* Sc3Ir in Cmcm: r2SCAN meta-GGA ε′(633 nm) -0.41, imaginary dielectric function ε_2(633 nm) 18
* DyGa3 in Pm-3m: r2SCAN meta-GGA atomic volume 19 Å³/atom [expt.: volume = 19.48 Å³/atom (diffraction)]
* Sr2AgN in R-3m: r2SCAN+rVV10 average Bader volume of Sr 19.7 Å3, average Bader volume of Ag 37.0 Å3, average Bader volume of N 21.6 Å3
* PdCrO4 in I41md, no. 109: HSE06 hybrid DFT calculated smallest valence-to-conduction band separation at the same k-point 1.31 eV
* CaLa2Ag3 in P4/mmm: r2SCAN meta-GGA V_zz at the Ca nucleus 0.25 ×10²¹ V/m², electric field gradient asymmetry η at the calcium nucleus 0.00, modulus of the calcium nuclear quadrupole coupling e²Qq/h 0.245 MHz, highest-frequency Ca NQR line 0.053 MHz, V_zz at the La nucleus -3.81 ×10²¹ V/m², electric field gradient asymmetry η at the lanthanum nucleus 0.00
* C10H24Br6Ga2P2 in P-1, no. 2: r2SCAN+rVV10 shifted to the HSE06 gap static refractive index n(0) 1.75, clamped-ion dielectric permittivity ε(∞) 3.05, real part of the complex refractive index at 589 nm 1.78, long-wavelength Δn 0.051, Δn at 589 nm 0.054, Abbe no. 36
* BaWF5 in C2/c: r2SCAN+U stiffness matrix element C11 118 GPa, stiffness matrix element C12 10.9 GPa, stiffness matrix element C13 39.4 GPa, stiffness matrix element C22 89.8 GPa, stiffness matrix element C23 45.1 GPa, stiffness matrix element C33 79.9 GPa
* TiPt3Al2 in P-3m1: r2SCAN meta-GGA C_abs/V of a small sphere in water (400–700 nm) 20 μm²/μm³, C_abs/V of a small sphere in water (700–1350 nm) 5.8 μm²/μm³
* alpha-LiUO2(PO4) in P-1: r2SCAN meta-GGA ΔH_f -2.9 eV atom⁻¹
* C15H22O2 in C2, no. 5: r2SCAN meta-GGA r²SCAN bandgap excluding SOC 3.24 eV
* NpN2 in Fm-3m, no. 225: r2SCAN meta-GGA average Np Bader charge 2.40 e, average N Bader charge -1.20 e
* V2RuIr in P21/m, no. 11: r2SCAN meta-GGA calculated E_g (with SOC) 0.00 eV
* Ni(SO4)2 in R3, no. 146: r2SCAN+U onset of opposite-spin states below the top of the valence band 0.16 eV, spin splitting between the conduction band edges 4.07 eV
* La2Ag2SnSi in P3m1, no. 156: r2SCAN meta-GGA N(E_F) with SOC 0.11 per eV per atom
* C9H18ClNO2 in P21, no. 4: r2SCAN + SOC valence-band spin splitting 9 meV, conduction band spin-splitting energy 0.00 meV
* strontium copper borate in I-42m, no. 121: r2SCAN meta-GGA stiffness matrix element C11 242 GPa, stiffness matrix element C12 83.5 GPa, stiffness matrix element C13 38.2 GPa, stiffness matrix element C33 65.9 GPa, stiffness matrix element C44 7.4 GPa, stiffness matrix element C66 94.5 GPa [expt.: C11 = 258 GPa (tetragonal, low temperature)]